When Sb replacing Ir (site 3 of 4) in monoclinic BaIrO3 (No. 12) (1 in 6) is calculated with r2SCAN meta-GGA, the lattice constant a is 10.03 Å, the lattice constant b is 5.781 Å, the lattice constant c is 15.38 Å, the mean distance from the doped site to its 6 nearest neighbours is 2.000 Å and the change in volume per atom is 1.675 %. We ran rVV10 on Ta2CrSe4Te2 (No. 156) (remark: not the ground state; doubtful) and found that its lattice constant a is 3.503 Å and its lattice constant c is 20.47 Å. When Sc replacing Y (next to 1 As, 2 P and 3 Te) in Y8AsP3Te4 (No. 166) (1 in 16) is calculated with r2SCAN meta-GGA, the lattice constant a is 8.259 Å, the lattice constant c is 21.11 Å, the mean distance from the doped site to its 6 nearest neighbours is 2.911 Å and the change in volume per atom is -0.899 %. When Co4CuAl5 (No. 123) is calculated with r2SCAN meta-GGA, the lattice constant a is 2.824 Å, the lattice constant c is 14.51 Å, the density is 6.232 g/cm³, the mean distance to the nearest neighbour is 2.456 Å and the shortest distance between two atoms is 2.443 Å. When ZnWF6 (No. 148) is calculated with r2SCAN meta-GGA, the lattice constant a is 5.009 Å and the lattice constant c is 14.23 Å. We ran r2SCAN meta-GGA on Ca replacing Ba in Ba2BiI (No. 166) (1 in 14) and found that its lattice constant a is 5.110 Å, its lattice constant c is 24.89 Å, its mean distance from the doped site to its 6 nearest neighbours is 3.595 Å and its change in volume per atom is -1.233 %. We ran r2SCAN meta-GGA on Ag replacing Pd in Pd2AuZn3 (No. 123) (12.5% Ag) and found that its lattice constant a is 2.984 Å, its lattice constant c is 9.874 Å, its mean distance from the doped site to its 12 nearest neighbours is 2.800 Å and its change in volume per atom is 0.928 %. We ran r2SCAN meta-GGA on ordered Sc0.125Ga0.125Al0.75N (No. 6) and found that its lattice constant a is 5.041 Å, its lattice constant b is 3.163 Å and its lattice constant c is 11.02 Å. When LaAuGa5 (No. 123) is calculated with r2SCAN meta-GGA, the lattice constant a is 4.519 Å and the lattice constant c is 7.038 Å. We ran r2SCAN meta-GGA on TaW6 (No. 148) and found that its lattice constant a is 11.89 Å, its lattice constant c is 2.766 Å, its density is 18.88 g/cm³, its mean distance to the nearest neighbour is 2.737 Å and its shortest distance between two atoms is 2.733 Å. When Mn3Si (P4/mmm) is calculated with DFT (PBEsol), the lattice constant a is 3.941 Å and the lattice constant c is 2.743 Å. When Tl substituting for Ga in ScZn2Ga2 (I4/mmm) (1 in 10) is calculated with r2SCAN meta-GGA, the lattice constant a is 3.970 Å, the lattice constant c is 10.96 Å, the mean distance from the doped site to its 5 nearest neighbours is 2.638 Å and the change in volume per atom is 2.739 %. We ran r2SCAN meta-GGA on H substituting for O (next to 4 Ba and 2 Sr) in Ba4SrO5 (I4/m) (1 in 20) and found that its lattice constant a is 8.647 Å, its lattice constant c is 5.486 Å, its mean distance from the doped site to its 6 nearest neighbours is 2.850 Å and its change in volume per atom is 0.212 %. When Sn replacing Zn (6-fold site) in Y2AuZn5 (No. 11) (1 in 20) is calculated with DFT (PBEsol), the lattice constant a is 4.170 Å, the lattice constant b is 8.949 Å, the lattice constant c is 8.257 Å, the mean distance from the doped site to its 6 nearest neighbours is 2.737 Å and the change in volume per atom is 1.653 %. When CaLa3Se4 (No. 221) is calculated with r2SCAN meta-GGA, the lattice constant a is 6.077 Å. We ran r2SCAN meta-GGA on In substituting for Ge in Pt3Ge2Si2 (P-1) (1 in 10) and found that its lattice constant a is 3.792 Å, its lattice constant b is 5.145 Å, its lattice constant c is 6.456 Å, its mean distance from the doped site to its 5 nearest neighbours is 2.663 Å and its change in volume per atom is 1.051 %. We ran r2SCAN meta-GGA on CsPbCl2Br (Cmmm) and found that its lattice constant a is 11.07 Å, its lattice constant b is 11.07 Å and its lattice constant c is 6.023 Å. We ran r2SCAN meta-GGA on Sc6P2S3O (No. 2) and found that its lattice constant a is 3.629 Å, its lattice constant b is 7.300 Å and its lattice constant c is 8.169 Å. Measurements on Hf2AlC (P63/mmc) find a = 3.276, c = 14.363 Å and a density of 9.94 g/cm³ (theoretical density from lattice parameters). When Hf2AlC MAX phase (P63/mmc) is calculated with r2SCAN meta-GGA, the lattice constant a is 3.265 Å, the lattice constant c is 14.34 Å, the density is 9.937 g/cm³, the mean distance to the nearest neighbour is 2.446 Å and the shortest distance between two atoms is 2.261 Å. When Ti3MoN2 (No. 12) is calculated with r2SCAN meta-GGA, the lattice constant a is 9.492 Å, the lattice constant b is 4.258 Å, the lattice constant c is 8.155 Å, the density is 5.998 g/cm³, the mean distance to the nearest neighbour is 2.042 Å and the β of the conventional cell is 116.0 °. When In replacing Te in paratellurite (TeO2) (1 in 8) is calculated with r2SCAN meta-GGA, the lattice constant a is 4.970 Å, the lattice constant c is 7.198 Å, the mean distance from the doped site to its 4 nearest neighbours is 2.158 Å and the change in volume per atom is -1.661 %. When Ta replacing Y in Y2RuNi (No. 123) (1 in 16) is calculated with r2SCAN meta-GGA, the lattice constant a is 3.367 Å, the lattice constant c is 6.745 Å, the mean distance from the doped site to its 8 nearest neighbours is 2.680 Å and the change in volume per atom is -1.216 %. We ran r2SCAN meta-GGA on Ni replacing Rh in IrRhIn2 (No. 123) (1 in 8) and found that its lattice constant a is 4.595 Å, its lattice constant c is 3.136 Å, its mean distance from the doped site to its 8 nearest neighbours is 2.761 Å and its change in volume per atom is -0.325 %. We ran r2SCAN meta-GGA on SrBiBS4 (No. 2) and found that its lattice constant a is 6.200 Å, its lattice constant b is 7.598 Å and its lattice constant c is 7.867 Å. We ran r2SCAN meta-GGA on Al replacing Ni in wolframite-type NiMoO4 (No. 13) (1 in 4) (remark: not the ground state) and found that its lattice constant a is 4.533 Å, its lattice constant b is 5.603 Å, its lattice constant c is 4.866 Å, its mean distance from the doped site to its 6 nearest neighbours is 1.927 Å and its change in volume per atom is -1.797 %. We ran r2SCAN meta-GGA on In7PAs4Sb2 (No. 160) and found that its lattice constant a is 4.389 Å and its lattice constant c is 75.40 Å. When Er replacing vanadium in scheelite-type YVO4 (No. 88) (1 in 4) is calculated with DFT (PBEsol), the lattice constant a is 5.124 Å, the lattice constant c is 11.04 Å, the mean distance from the doped site to its 4 nearest neighbours is 2.048 Å and the change in volume per atom is 3.953 %. We ran r2SCAN meta-GGA on Sr3Pd7Si2 (C2/m) and found that its lattice constant a is 9.918 Å, its lattice constant b is 5.729 Å and its lattice constant c is 8.804 Å. When RbZn4P3 (No. 166) is calculated with r2SCAN meta-GGA, the lattice constant a is 4.025 Å and the lattice constant c is 35.26 Å. When Cu replacing Ga in La4Ga2Al (No. 166) (1 in 8) is calculated with r2SCAN meta-GGA, the lattice constant a is 5.268 Å, the lattice constant c is 25.59 Å, the mean distance from the doped site to its 11 nearest neighbours is 3.277 Å and the change in volume per atom is -1.127 %. We ran r2SCAN meta-GGA on N replacing O (site 2 of 2) in TaV2MoO6 (No. 1) (1 in 18) (remark: doubtful) and found that its lattice constant a is 5.107 Å, its lattice constant b is 5.111 Å, its lattice constant c is 5.679 Å, its mean distance from the doped site to its 4 nearest neighbours is 2.017 Å and its change in volume per atom is -0.320 %. When Ag replacing Mg in MgCu3Ga2 (No. 194) (1 in 6) is calculated with r2SCAN meta-GGA, the lattice constant a is 4.152 Å, the lattice constant c is 11.33 Å, the mean distance from the doped site to its 14 nearest neighbours is 2.850 Å and the change in volume per atom is -0.329 %.